DFT results

Calculations on LaCo2C2 (I4/mmm, tetragonal) with r²SCAN yield an atomic volume of 12 Å3/atom.

Measurements on Li2Te (Fm-3m) find a volume of 22.93 Å³/atom (diffraction). Calculations on antifluorite Li2Te (Fm-3m) with GGA-PBE yield an atomic volume of 23 Å3/atom.

With PBE+D3(BJ), we obtain for Sb2Te2S (R3m, rhombohedral) a reciprocal of the direction-averaged inverse hole effective mass of 0.179 m0, a G_Hill of 25.41 GPa, a Young's modulus (Voigt–Reuss–Hill average) of 63.32 GPa, a single-crystal elastic constant C11 of 85.66 GPa and a single-crystal elastic constant C12 of 26.32 GPa.

With r²SCAN, we obtain for PbGeSTe (R3m, rhombohedral) a theoretical smallest direct gap of 1.010 eV.

Calculations on Ca2Pb3SnSb2 (P-4m2, tetragonal) (+0.75% shear deformation between [110] and [001]) with LDA yield a near-Fermi-level density of states (DOS, window half-width ≈ 0.2 eV) of 0.556 states/eV per atom.

Calculations on MgZn2O3 (P3m1, trigonal) (-0.75% isotropic strain within the (10-10) plane) with rigid-ion Morse (force field) yield an atomic volume of 12 Å3/atom.

With GGA-PBEsol, we obtain for TaMoC2 (R-3m, rhombohedral) a volumetric mass density of 11.84 g/cm³, a mean nearest-neighbour (NN) spacing of 2.192 Å, a unit cell dimension a of 3.107 Å, a c-axis lattice parameter of 15.14 Å and a mean distance between the molybdenum site and the 6 closest atoms of 2.191 Å.

Calculations on Ti2Mo4Co7 (R3m, rhombohedral) with GGA-PBE yield a near-Fermi-level density of states (DOS, window half-width ≈ 0.4 eV) of 1.267 states/eV per atom.

Measurements on unstrained ZnCO3 (R-3c) find a volume of 9.39 Å³/atom (diffraction). Calculations on calcite-type ZnCO3 (-1% isotropic strain within the (10-10) plane) with GGA-PBE yield an atomic volume of 10 Å3/atom.

Calculations on half-Heusler TiCoSb with GW (G0W0@PBE) yield a theoretical smallest direct gap of 2.001 eV.

With SevenNet-0 (machine-learned potential), we obtain for ordered In0.2Ga0.8P0.6Sb0.4 (Cm, monoclinic) a minimum optical phonon frequency ω_min at the Γ point (imaginary modes negative) of 46.32 cm^-1.

With PBE+D3(BJ), we obtain for ReSSe (P6_3mc, hexagonal) a single-crystal elastic constant C33 of 65.60 GPa and a single-crystal elastic constant C44 of 19.86 GPa.

Calculations on W3TiS2Se6 (Pm, monoclinic) with PBE+D3(BJ) yield a volumetric mass density of 8.077 g/cm³, a mean nearest-neighbour (NN) spacing of 2.489 Å, a unit cell dimension a of 5.703 Å, a unit-cell edge length b of 3.274 Å, a c-axis lattice parameter of 12.52 Å and a cell angle beta (conventional cell) of 90.11 °.

With GGA-PBEsol, we obtain for ordered Cd0.5Zn0.5Te (I-42d, tetragonal) a total-energy difference E − E_P-4m2 of -8.42 meV per atom.

With r²SCAN, we obtain for MgLaLuO4 (I4mm, tetragonal) an atomic volume of 13 Å3/atom.

Calculations on Ru2NbN2 (R3m, rhombohedral) with LDA (remark: doubtful: the cell's symmetry or starting geometry may have kept it from a lower structure) yield a near-Fermi-level density of states (DOS, window half-width ≈ 0.2 eV) of 0.616 states/eV per atom.

With mBJ, we obtain for ScGa3O6 (Cm, monoclinic) (+1% isotropic strain within the (001) plane) (remark: doubtful) a reciprocal of the direction-averaged inverse hole effective mass of 1.549 m0.

Calculations on CdSnSi2O6 (C2/c, monoclinic) (-2.4% isotropic strain within the (001) plane) with GGA-PBEsol yield an atomic volume of 12 Å3/atom.

With LDA, we obtain for Zr4PtZn (C2/m, monoclinic) an atomic volume of 19 Å3/atom.

Calculations on TiSi (Cmmm, orthorhombic) (-0.8% isotropic strain within the (010) plane) with GGA-PBEsol yield a near-Fermi-level density of states (DOS, window half-width ≈ 0.2 eV) of 0.552 states/eV per atom, an elastic strain energy of 1.441 meV per atom and a direction-averaged in-plane stress σip (positive for tension) of -1.723 GPa.

Calculations on Mg4CdO5 (Immm) (at 4 GPa) with SevenNet-l3i5+D3(BJ) (machine-learned potential) yield an atomic volume of 10 Å3/atom.

With r²SCAN, we obtain for Ca2NiAs2O8 (C2/m) a highest spin magnetic moment among all atomic sites of 1.680 μ_B.

Calculations on CeOS (F-43m, cubic) with GGA-PBEsol (remark: doubtful: the cell is unstable against strain in DFT) yield a single-crystal elastic constant C11 of 186.2 GPa, a single-crystal elastic constant C12 of 71.95 GPa and a single-crystal elastic constant C44 of -178.5 GPa.

Calculations on Hf2CN (R-3m, rhombohedral) with LAK yield a near-Fermi-level density of states (DOS, window half-width ≈ 0.4 eV) of 0.202 states/eV per atom.

Measurements on C (diamond, Fd-3m) find a highest zone-centre phonon of 1332 cm⁻¹ (single crystal, Raman). With PET-MAD-S 1.6 (machine-learned potential), we obtain for C (R-3, rhombohedral) (remark: without LO-TO splitting) a highest phonon wavenumber at q = 0 (without LO–TO splitting) of 1300 cm^-1.

As measured, Y2O3 (cubic, Ia-3) has a formation enthalpy of -3.949 eV/atom (298 K). With vdW-DF-cx, we obtain for Y2O3 (P2_1/m, monoclinic) a heat of formation of -3.9 eV atom⁻¹.

As measured, Ge (Fd-3m) has a volume of 22.64 Å³/atom (298 K, diffraction). Calculations on hexagonal-diamond Ge (P63/mmc) with GFN1-xTB (tight binding) yield an atomic volume of 24 Å3/atom.

With PBE+D3(BJ), we obtain for AuCuO4 (Amm2, orthorhombic) a unit cell dimension a of 4.506 Å, a c-axis lattice parameter of 10.04 Å and a volumetric mass density of 7.961 g/cm³.

With GGA-PBEsol, we obtain for MnSeTe (P21/c) an atomic volume of 20 Å3/atom.

With PET-OMat-S (machine-learned potential), we obtain for Sr3MgFe2O6 (P4/mmm, tetragonal) a B0 of 91 GPa.

Calculations on AlBNSb (Pmm2, orthorhombic) with PET-MAD-S 1.6 (machine-learned potential) yield a heat of formation of 0.0 eV atom⁻¹.

Calculations on Ba2SnPbO6 (Fm-3m, cubic) (+1.6% isotropic strain within the (110) plane) with GGA-PBEsol yield a volumetric mass density of 7.641 g/cm³, a mean nearest-neighbour (NN) spacing of 2.249 Å, a shortest O–X distance (X in the first shell) of 2.060 Å, a longest O bond length in the first coordination shell of 2.185 Å and an ε⊥ (normal to the (110) plane) of -1.041 %.